C24H20CuN14O6 in P-1 was studied in r2SCAN+rVV10 shifted to the HSE06 gap, where its refractive index at 50° from [001] at a wavelength of 589 nm equals 1.50, its n (λ = 589 nm, E at 37° to b) equals 1.91 and its refractive index at 589 nm in a direction 32° from the a axis equals 2.07.

Within r2SCAN, orthorhombic AgRhZr4 in No. 65 is found to have a resistivity–mean free path product along the worst axis of 20.9 ×10⁻¹⁶ Ω m².

Within r2SCAN, Mg4PdGa3 in P4/mmm is found to have an unscreened free-electron (Drude) plasma energy of 7.64 eV, a smallest principal Drude plasma energy ħω_p of 7.40 eV, an energy of the lowest plasmon mode of 12.94 eV, a −ε′/ε″ (633 nm) of 2.0, an α_s (opaque sample) of 16 % and a visible light transmittance of a 10 nm film of 28 %.

tetragonal ZnRuLa2C in No. 123 was studied in r2SCAN, where its volume equals 22.2 Å³/atom.

Zr2PdCu in Amm2 was studied in r2SCAN, where its average net Bader charge per Zr atom equals 1.46 e, its average net Bader charge per Pd atom equals -1.68 e and its average net Bader charge per Cu atom equals -1.24 e.

rhombohedral InCu2RhSc4 in No. 166 was studied in r2SCAN, where its unscreened free-electron (Drude) plasma energy equals 4.17 eV, its smallest principal Drude plasma energy ħω_p equals 3.70 eV, its energy of the lowest plasmon mode equals 12.85 eV, its −ε′/ε″ (633 nm) equals 0.02, its α_s (opaque sample) equals 44 % and its visible light transmittance of a 10 nm film equals 38 %.

Within r2SCAN+rVV10, triclinic ThAg2RbCl8 in No. 2 is found to have a nearest-neighbour Ag–Cl distance of 2.45 Å, a nearest-neighbour Th–Cl distance of 2.67 Å and a nearest-neighbour Rb–Cl distance of 3.27 Å.

rock-salt BiY was studied in r2SCAN+rVV10, where its electronic density of states at the Fermi level N(E_F) equals 0.11 per eV per atom.

hexagonal Ga2MgP2 in No. 194 was studied in r2SCAN, where its volume equals 19.2 Å³/atom.

Within r2SCAN, tetragonal SnNbLa in No. 129 is found to have a μ_0M of 0.094 T and a spin polarization at the Fermi level of 38 %.

Within r2SCAN, Mg3Pd3Au2 in Pmmm is found to have a Fermi-level DOS projected onto Pd 4d orbitals (per eV per Pd atom) of 0.12 and a Fermi-level DOS projected onto Au 5d orbitals (per eV per Au atom) of 0.043.

Within r2SCAN, NaAg2AcF8 in I422 is found to have an average net Bader charge per Na atom of 0.92 e, an average net Bader charge per Ag atom of 1.26 e, an average net Bader charge per Ac atom of 2.50 e and an average net Bader charge per F atom of -0.74 e.

Within r2SCAN with spin–orbit coupling, MnTaMoO6 in P42nm is found to have an orbital magnetic moment of manganese with spins along c of -0.006 Bohr magnetons, an orbital magnetic moment of molybdenum with spins along c of -0.045 Bohr magnetons, an orbital moment μ_L of Mn for spins parallel to the a axis of -0.003 Bohr magnetons and an orbital moment μ_L of Mo for spins parallel to the a axis of -0.043 Bohr magnetons.

rhombohedral GdCr3B4O12 was studied in r2SCAN+U, where its average gadolinium spin moment with its induced spin polarisation included equals 7 Bohr magnetons and its average chromium spin moment with its induced spin polarisation included equals 3 Bohr magnetons.

Within r2SCAN+U+rVV10, TlCr2Br6 in P-31m is found to have a volume of 30.6 Å³/atom.

Within HSE06, pavonite (Bi3AgS5) is found to have a calculated minimum direct band gap of 1.16 eV, a calculated E_g (with SOC) of 0.64 eV and a calculated E_g^dir (with SOC) of 0.66 eV. As measured, Bi3AgS5 (C2/m) has a band gap of 0.6 eV (polycrystal, 295 K, diffuse reflectance absorption edge).

orthorhombic MnBaO2Br in No. 63 was studied in r2SCAN+U, where its electron effective mass along the c axis equals 1.0 m_e and its electron mass parallel to the a-axis equals 6.3 m_e.

CaIn2Bi3 in C2/c was studied in r2SCAN+rVV10, where its mean Ca Bader volume equals 15.0 Å^3, its mean In Bader volume equals 26.9 Å^3 and its mean Bi Bader volume equals 35.2 Å^3.

Within r2SCAN, Cs2RaBr4 in I-42d is found to have a r2SCAN gap without SOC of 4.85 eV.

Within r2SCAN with spin–orbit coupling, triclinic C18H18O2 in No. 2 is found to have a spin splitting ΔE_VB of 0.00 meV, a valence-band spin-splitting strength α_v of 0.00 eV Å, a magnitude of the conduction-band spin splitting of 0.00 meV and a conduction-band spin-splitting coefficient α of 0.00 eV Å.

Within r2SCAN+rVV10, tetragonal MoTaSb in No. 129 is found to have an electronic density of states at the Fermi level N(E_F) of 0.56 per eV per atom.

Ba6PN2 in C2/m was studied in r2SCAN+rVV10, where its mean Ba Bader volume equals 45.3 Å^3, its mean P Bader volume equals 39.7 Å^3 and its mean N Bader volume equals 21.2 Å^3.

Within r2SCAN+rVV10, tetragonal AlCu2GeTe4 in No. 121 (remark: metallic, and in good metals electrons carry most of the heat) is found to have a Pugh ratio (K/G) of 3.39, a P-wave velocity V_P of 3.68 km/s, a shear-wave speed c_s of 1.69 km/s, a Debye-averaged speed of sound of 1.91 km/s, a Debye characteristic temperature of 187 K and a minimum phonon thermal conductivity of 0.43 W/mK.

triclinic Fe2AgBr6Cl2 in No. 2 was studied in r2SCAN+U+rVV10, where its formation enthalpy equals -0.57 eV per atom.

Within r2SCAN with spin–orbit coupling, trigonal AcLi2KAs2 in No. 164 is found to have a valence-band Δ_SO of 0.30 eV, a spin splitting ΔE_VB of 0.00 meV, a valence-band spin-splitting strength α_v of 0.00 eV Å, a magnitude of the conduction-band spin splitting of 0.00 meV and a conduction-band spin-splitting coefficient α of 0.00 eV Å.

Within r2SCAN, W4Mo in I4/m is found to have a calculated E_g (with SOC) of 0.00 eV.

rhombohedral PaY3K4Te8 in No. 166 was studied in r2SCAN+rVV10, where its largest on-site spin moment (sphere-integrated) equals 1.44 Bohr magnetons.

orthorhombic Cu3La2Si in No. 69 was studied in r2SCAN, where its stiffness coefficient c44 equals 25.8 GPa, its stiffness coefficient c55 equals 22.7 GPa and its stiffness coefficient c66 equals 21.0 GPa.

Ra3SrPo4 in Cmmm was studied in r2SCAN+rVV10, where its electron effective mass m* equals 0.40 m_e.

tetragonal Mn2La2SrO7 in No. 139 was studied in r2SCAN+U, where its ratio of absorption cross-section to particle volume for a small sphere suspended in water at wavelengths of 400 to 700 nm equals 11 μm²/μm³ and its ratio of absorption cross-section to particle volume for a small sphere suspended in water at wavelengths of 700 to 1350 nm equals 15 μm²/μm³.

orthorhombic Na2FeH2P2O6 in No. 62 was studied in HSE06, where its calculated minimum direct band gap equals 4.10 eV.

tetragonal Rh3FeMg2 in No. 123 was studied in r2SCAN, where its perceptual lightness L* equals 80, its CIELAB a* equals 0.00, its CIE 1976 b* coordinate equals 0.00 and its CIELAB chroma C* equals 1.